Computed values

HSEsol predicts that La4Cu2O8SSe2 (#68) has a magnetic moment of 0.00 μB per atom.
DFT (PBEsol) predicts that In8Rh15La16B (#44) has a formation energy of -0.64 eV per atom.
DFT (PBEsol) gives Al2CoLa (#63) a formation energy of -0.49 eV per atom.
HSE06 hybrid DFT gives InTlS2 (#15) a calculated least direct gap of 2.15 eV. Experimentally, it has a smallest direct gap of 2.28 eV (monoclinic layered, 300 K, optical measurements).
HSE06 hybrid DFT gives TaHfZn3La3O12 (#206) a calculated band gap of 5.53 eV.
r2SCAN meta-GGA gives the (01-12) surface of Ti8C3N4 (#166) a surface energy of 1.72 J/m².
r2SCAN meta-GGA gives W4Ti (#87) a magnetic moment of 0.00 μB per atom.
r2SCAN+rVV10 gives Ga2BaTe4 (#125) a density of 5.38 g/cm³, an energy above competing phases of -48 meV/atom and a cohesive energy of 3.55 eV/atom.
r2SCAN meta-GGA predicts that Au4Pt5B (#63) has a bulk modulus of 199 GPa.
r2SCAN meta-GGA predicts that Al2YGdO6 (#31) has a shear modulus of 124 GPa and a Young's modulus of 309 GPa.
r2SCAN+rVV10 gives the (01-12) surface of Mg3Se2S (#164) a surface energy of 0.55 J/m².
r2SCAN meta-GGA predicts that B2O3-I has a volume of 9.2 Å³ per atom. Measurements on it find a volume of 9.05 Å³/atom (diffraction).
r2SCAN+rVV10 gives InScBa2Te5 (#36) a magnetic moment of 0.00 μB per atom.
r2SCAN meta-GGA gives TaW5TcO21 (P21) (no spin) a volume of 14.1 Å³ per atom.
r2SCAN+U predicts that a neutral V_Ni center in Ni5O8 (#166) has a change of the net moment by a vacancy of 0.00 μB.
r2SCAN+rVV10 gives HgZn2GaAsSe3 (Pmm2) a magnetic moment of 0.00 μB per atom.
r2SCAN meta-GGA gives the (001) surface of LiBa2ScSi2 (P-4m2) an ionization energy of 1.88 eV.
r2SCAN meta-GGA predicts that the (311) surface of Ta3MoNi2N (Fd-3m) (no spin) has a surface energy of 3.09 J/m².
r2SCAN+rVV10 gives Al3GaP4 (#14) a density of 2.75 g/cm³, an energy above competing phases of 51 meV/atom and a cohesive energy of 4.19 eV/atom.
r2SCAN+rVV10 gives Be7HgTe8 (#156) a magnetic moment of 0.00 μB per atom.
r2SCAN+U predicts that the (101) surface of Ta6Fe2Ba3O21 (#15) has a surface energy of 1.00 J/m².
r2SCAN+rVV10 predicts that the (110) surface of PdSr2HO2 (#71) has an ionization energy of 2.69 eV.
G0W0 from r2SCAN, before the exciton predicts that β-CaB4O7 has a calculated band gap by G0W0, before the exciton of 10.65 eV.
r2SCAN meta-GGA predicts that the (10-14) surface of ScNaS2 (#166) has an ionization energy of 5.47 eV.
r2SCAN meta-GGA predicts that Pd8B (Fm-3m) has a density of 11.12 g/cm³, a cohesive energy of 4.45 eV/atom and a states at Fermi level of 0.85 per eV per atom.
r2SCAN meta-GGA predicts that Cd2ZnTeSe2 (P3m1) has a magnetic moment of 0.00 μB per atom.
r2SCAN meta-GGA predicts that the (001) surface of Ba24IrO24B8P7 (#8) (remark: may be polar) has a surface energy of 0.63 J/m².
r2SCAN meta-GGA predicts that dilute-limit O incorporation in Ti13Sc3C8 (#166) has a heat of solution of O on C's site of -6.63 eV, a heat of solution of O on C's site at saturation of -0.08 eV and a change of volume by one atom of O on C's site of -3.1 Å³.
r2SCAN meta-GGA gives Pt5Fe3Mn (#8) a density of 15.37 g/cm³, an energy above competing phases of 98 meV/atom, a cohesive energy of 5.40 eV/atom and a states at Fermi level of 0.46 per eV per atom.
r2SCAN meta-GGA gives MoLaO4Cl (#7) a calculated band gap of 3.24 eV.
r2SCAN meta-GGA predicts that FeCuS2 (#26) has a magnetic moment of 0.00 μB per atom.
r2SCAN meta-GGA gives Be2RuTi (#225) a formation energy of -0.32 eV per atom.